{"formula": "TlGaSeTe", "sg": "Fmmm", "xc": "PET-OMAD-S (machine-learned potential)", "K0 [GPa]": 27}
{"formula": "hexagonal close-packed Tc", "xc": "LDA", "volume per atom [A^3/atom]": 14, "lab value": "volume 14.30 Å³/atom (diffraction)"}
{"formula": "Li5Cl4Br", "sg": "I4/mmm", "case": "pressure: 16 GPa", "xc": "PET-OMAD-S (machine-learned potential)", "remark": "without LO-TO splitting", "maximum zone-center phonon frequency (no LO-TO splitting) [1/cm]": 482, "lab value": "LiBr0.2Cl0.8 (alloy, Fm-3m): highest zone-centre phonon 189 cm⁻¹ (film, 295 K, far-infrared transmission minimum)"}
{"formula": "ScAlO3", "sg": "R3m", "xc": "MACE-MPA-0+D3(BJ) (machine-learned potential)", "E_f [eV/atom]": -3.1}
{"formula": "NaCl", "sg": "P63/mmc", "case": "started as wurtzite", "xc": "GW (G0W0@PBE)", "calculated band gap [eV]": 7.7, "lab value": "NaCl (Fm-3m): band gap 8.97 eV"}
{"formula": "rock-salt SnTe", "xc": "LDA", "remark": "without LO-TO splitting", "maximum zone-center phonon frequency (no LO-TO splitting) [1/cm]": 39, "lab value": "zone-centre TO phonon 3.2 meV, or 25.8 cm⁻¹ (rock salt, 4 K)"}
{"formula": "CoNiSi", "sg": "F-43m", "xc": "PW91", "Fermi-level density of states [states/eV per atom]": 1.352, "average band velocity magnitude at EF [10⁵ m/s]": 2.009, "spin polarisation near the Fermi level [%]": -55.87, "highest spin magnetic moment among all atomic sites [μB]": 0.904}
{"formula": "AlB5P6", "sg": "Amm2", "case": "pressure: 1.5 GPa", "xc": "LDA", "volume per atom [A^3/atom]": 16}
{"formula": "cubic KCuF3", "xc": "GGA-PBEsol", "E_f [eV/atom]": -2.1}
{"formula": "PbF2", "sg": "Fm-3m", "xc": "r²SCAN", "lowest q = 0 optical phonon frequency ν_opt (minus sign if imaginary) [1/cm]": 114.6}
{"formula": "WReS3Te", "sg": "P21/m", "xc": "r²SCAN+rVV10", "remark": "without LO-TO splitting", "maximum zone-center phonon frequency (no LO-TO splitting) [1/cm]": 407}
{"formula": "Li2NbBiO6", "sg": "R3", "case": "under uniaxial strain of +2% in the [0001] direction", "xc": "HSE06@PBE", "calculated band gap [eV]": 3.0}
{"formula": "BaSrZr2O6", "sg": "P4/mmm", "case": "-0.8% (110) biaxial strain", "xc": "GGA-PBEsol", "calculated band gap [eV]": 3.0}
{"formula": "SnSi2Ge3", "sg": "I-4m2", "xc": "GGA-PBE", "volume per atom [A^3/atom]": 24}
{"formula": "NaNbS2", "sg": "P63/mmc", "case": "-0.75% biaxial strain in the (0001) plane", "xc": "GGA-PBE", "lattice parameter a [Å]": 3.397, "cell length c [Å]": 14.23, "theoretical density [g/cm^3]": 4.204, "mean nearest-neighbour distance [Å]": 2.579, "distance from sodium to the closest atom in its first coordination shell [Å]": 2.801, "longest Na bond length in the first coordination shell [Å]": 2.801, "lab value": "unstrained NaNbS2 (P63/mmc): a = 3.366, c = 14.52 Å (diffraction)"}
{"formula": "MoRu", "sg": "P-6m2", "xc": "MACE-MPA-0 (machine-learned potential)", "lowest q = 0 optical phonon frequency ν_opt (minus sign if imaginary) [1/cm]": 88.34}
{"formula": "Sc2AlN3", "sg": "I4/mmm", "xc": "GGA-PBE", "K0 [GPa]": 202}
{"formula": "Pd2GeSi2", "sg": "I4/mmm", "case": "on the lattice of Ni2GeSi2", "xc": "GGA-PBE", "calculated band gap [eV]": 0.0}
{"formula": "MgCd4O5", "sg": "Cm", "case": "+2% [010] uniaxial strain, lateral dimensions fixed", "xc": "HSE03", "remark": "doubtful: it includes the strain energy of another functional's geometry", "strain energy [meV per atom]": 0.492}
{"formula": "SrGeS3", "sg": "R3m", "xc": "GLLB-SC", "remark": "doubtful", "electron effective mass [m_0]": 0.64}
{"formula": "InGaN2", "sg": "P3m1", "xc": "GW (G0W0@PBE)", "calculated minimum direct energy gap [eV]": 0.548, "lab value": "In0.5Ga0.5N (alloy, wurtzite, P63mc): band gap 1.75 eV (film, 295 K, optical absorption)"}
{"formula": "PbGe2SnTe5", "sg": "P3m1", "case": "(0001) biaxial strain, ε∥ = +3%, ε⊥ = 0", "xc": "rev-vdW-DF2", "mean nearest-neighbour distance [Å]": 3.005, "distance from lead to the closest atom in its first coordination shell [Å]": 3.065, "longest Pb bond length in the first coordination shell [Å]": 3.065}
{"formula": "ZrTiO4", "sg": "P-4m2", "xc": "SCAN", "calculated band gap [eV]": 2.8, "lab value": "ZrTiO4 (alloy, Pbcn): band gap 3.65 eV (diffuse reflectance at room temperature)"}
{"formula": "MgCdZn2O4", "sg": "Amm2", "case": "-1.2% (001) biaxial strain", "xc": "GGA-PBE", "lattice parameter a [Å]": 3.314, "unit-cell parameter b [Å]": 7.898, "cell length c [Å]": 8.467, "theoretical density [g/cm^3]": 4.967, "mean nearest-neighbour distance [Å]": 2.006, "distance from oxygen to the closest atom in its first coordination shell [Å]": 1.982}
{"formula": "ScGeSe2I", "sg": "I-4m2", "xc": "GGA-PBEsol", "volume per atom [A^3/atom]": 29}
{"formula": "ScSbSe2Te", "sg": "R3m", "xc": "PET-OMAD-S+D3(BJ) (machine-learned potential)", "remark": "without LO-TO splitting", "maximum zone-center phonon frequency (no LO-TO splitting) [1/cm]": 261}
{"formula": "Cs2TiCl6", "sg": "Fm-3m", "xc": "r²SCAN", "calculated minimum direct energy gap [eV]": 2.618}
{"formula": "MoSe2", "case": "sheet", "xc": "LDA", "lowest q = 0 optical phonon frequency ν_opt (minus sign if imaginary) [1/cm]": 170.3}
{"formula": "HfO2", "sg": "I41/amd", "xc": "HSE06@PBE", "calculated band gap [eV]": 6.1, "lab value": "HfO2 (phase not stated): band gap 6.0 eV (gate oxide)"}
{"formula": "LaSb5O12", "sg": "R-3m", "case": "-2.4% (0001) biaxial strain", "xc": "revPBE", "volume per atom [A^3/atom]": 15, "lab value": "unstrained LaSb5O12 (R-3m): volume 13.96 Å³/atom (293 K, diffraction)"}
{"formula": "Mn2SSe", "sg": "R-3m", "case": "+4.5% (0001) biaxial strain", "xc": "r²SCAN", "volume per atom [A^3/atom]": 20}
{"formula": "MgZn7O8", "sg": "Pm", "case": "under uniaxial strain of -0.8% in the [010] direction", "xc": "rigid-ion Morse (force field)", "volume per atom [A^3/atom]": 12}